Task: estimate the DFT-PBEsol result for ZrTiSi4 (space group C2/m, monoclinic).
Answer: average volume per atom 15 Å^3/atom

Q: What does EAM (force field) give for CoFe (space group R-3m, rhombohedral)?
A: The average volume per atom is 11 Å^3/atom.
In experiments on CoFe (Pm-3m), the volume is 11.66 Å³/atom (diffraction).

Q: What does DFT-PBEsol give for Hf2Zr4CO5 (space group P3m1, trigonal)?
A: The average volume per atom is 12 Å^3/atom.

Task: estimate the DFT (LDA) result for fcc molybdenum.
Answer: average volume per atom 15 Å^3/atom
Measurements on Mo (Im-3m) find a volume of 15.58 Å³/atom (diffraction).

Task: estimate the revPBE result for α-germanium telluride (space group R3m, rhombohedral) (-0.75% biaxial strain in the (0001) plane).
Answer: average volume per atom 29 Å^3/atom
In the lab, unstrained GeTe (Fm-3m) shows a volume of 27.16 Å³/atom (diffraction).

Q: What does MACE-MPA-0 (machine-learned potential) give for V4GaAlB4 (space group Cmmm, orthorhombic)?
A: The average volume per atom is 10 Å^3/atom.

Task: estimate the DFT-PBE result for Al8C3Sn3 (space group C2/m, monoclinic) (at 2.5 GPa).
Answer: average volume per atom 17 Å^3/atom

Task: estimate the DFT (LDA) result for RhCo (space group Cmmm).
Answer: average volume per atom 12 Å^3/atom

Q: What does EAM (force field) give for Fe9CoPd2 (space group P4/mmm, tetragonal) (-0.75% biaxial strain in the (001) plane)?
A: The average volume per atom is 12 Å^3/atom.

Q: What does PET-OMat-S (machine-learned potential) give for Pb2HfSnO6 (space group Pmm2, orthorhombic)?
A: The average volume per atom is 14 Å^3/atom.

Task: estimate the DFT-PBEsol result for HfZr2Nb2N5 (space group I4mm, tetragonal) (at 10 GPa).
Answer: average volume per atom 11 Å^3/atom

Task: estimate the PET-OMat-S (machine-learned potential) result for TaNbC2 (space group P4/mmm, tetragonal) (-0.75% uniaxial strain along [110]).
Answer: average volume per atom 11 Å^3/atom

Q: What does DFT-PBEsol give for NaLiPd6 (space group C2/m) (+2% biaxial strain in the (001) plane)?
A: The average volume per atom is 15 Å^3/atom.

Q: What does DFT-PBE give for PtNiGe2 (space group Pmc21, orthorhombic) (+2.4% biaxial strain in the (001) plane)?
A: The average volume per atom is 16 Å^3/atom.

Q: What does DFT (LDA) give for FeSi-type ruthenium monosilicide (space group P213, cubic)?
A: The average volume per atom is 13 Å^3/atom.

Task: estimate the DFT-r2SCAN result for tetragonal yttrium phosphate.
Answer: average volume per atom 12 Å^3/atom
In the lab, it shows a volume of 11.90 Å³/atom (diffraction).